Simulation summary

Ti2AlN MAX phase (+1% uniaxial strain along [1-100]) was studied in r2SCAN meta-GGA, where its mean density of states in a window of roughly ±0.2 eV centred on EF equals 0.454 states/eV per atom, its energy relative to the unstrained structure equals 1.200 meV per atom and its uniaxial stress σ (positive in tension) equals 2.968 GPa.
ε-bismuth sesquioxide (No. 56) (-3% biaxial strain in the (100) plane) was studied in r2SCAN meta-GGA, where its mean atomic volume equals 17.8 Å³/atom. In the lab, unstrained Bi2O3 (Pccn) shows a volume of 17.62 Å³/atom (293 K, diffraction).
Within PET-OMat-S (machine-learned potential), SrAuGe (strontium gold germanide) (No. 187) is found to have a lowest zone-center optical phonon frequency (negative if imaginary) of 65.83 1/cm.
CaMg2PAs (No. 156) was studied in WC, where its calculated Eg (direct) equals 1.929 eV.
Within HSE06 hybrid DFT, RbNa2H3 (Immm) (+0.75% uniaxial strain along [001]) (remark: without LO-TO splitting) is found to have a highest Γ-point phonon frequency of 876 1/cm.
intermetallic MnIr2 (No. 65) (+3.6% uniaxial strain along [010]) was studied in BEEF-vdW, where its calculated energy gap equals 0.00 eV.
Within SevenNet-l3i5 (machine-learned potential), γ-TiCu (P4/nmm) (-3% biaxial strain in the (110) plane) is found to have a mean atomic volume of 13.9 Å³/atom. In experiments on unstrained TiCu (P4/nmm), the volume is 14.22 Å³/atom (diffraction).
VWN (vanadium tungsten nitride) (No. 157) was studied in r2SCAN+rVV10, where its ΔHf equals -0.67 eV atom⁻¹.
Within PBEsol+D3, Sr2HgP2 (strontium mercury phosphide) (No. 139) is found to have a lowest zone-center optical phonon frequency (negative if imaginary) of 40.25 1/cm.
C49 hafnium digermanide was studied in optB88-vdW, where its mean density of states in a window of roughly ±0.2 eV centred on EF equals 0.266 states/eV per atom.
Within r2SCAN+D3(BJ), ordered AlSeCl0.5Br0.5 (No. 8) is found to have a hole eff. mass (directional harmonic avg.) of 1.398 m_0.
ordered TiNbSe0.25S0.75 (No. 107) was studied in rVV10, where its B0 equals 73 GPa.